Task: estimate the DFT-LDA result for monoclinic BaSrCd4N4 (barium strontium cadmium nitride) in C2/m, #12 (remark: doubtful: it includes the strain energy of another functional's geometry).
Answer: ΔE_mix vs. P-3m1 SrCd2N2 and P-3m1 BaCd2N2 10.17 meV per atom

Q: What does DFT-LDA give for gamma-CuI in F-43m?
A: The ΔH_f is -0.38 eV/atom.
In the lab, it shows a formation enthalpy of -67.8 kJ/mol (marshite, 298 K).

Q: What does hybrid DFT (HSE06) give for monoclinic AgAuGa4In2La2 in C2, #5 ((001) biaxial strain, ε_∥ = +1.6%, ε_⊥ = 0)?
A: The density of states N(E) averaged over approximately E_F ± 0.2 eV is 0.216 states/eV per atom, the total energy per atom referenced to zero strain is 6.485 meV per atom and the average in-plane stress (tensile positive) is 2.725 GPa.

Q: What does DFT (PBEsol) give for trigonal GaP4Sb3 in P3m1, #156 (lattice fixed to that of In3GaP4)?
A: The wavenumber of the lowest-lying optical phonon at the Brillouin zone centre (negative if imaginary) is -54.42 cm^-1.

Task: estimate the r²SCAN+D3(BJ) result for rhombohedral As4S3 (tetraarsenic trisulfide) in R-3m, #166 (at p = 1.5 GPa) (remark: without LO-TO splitting).
Answer: highest optical phonon frequency at Γ 341 cm^-1
When As4S3 (Pnma) at ambient pressure is measured, the highest zone-centre phonon is 368 cm⁻¹ (Raman).

Q: What does DFT (r2SCAN) give for Y2TeSe in R3m (-0.75% uniaxial strain along [11-20])?
A: The average volume per atom is 26.5 Å³/atom.

Q: What does DFT (PBEsol) give for orthorhombic ReNbB2 (rhenium niobium boride) in Amm2, #38?
A: The K_0 is 325 GPa.

Task: estimate the DFT (r2SCAN) result for VWGe2Si2 in C2/m.
Answer: intrinsic resistivity at 300 K 17.1 μΩ·cm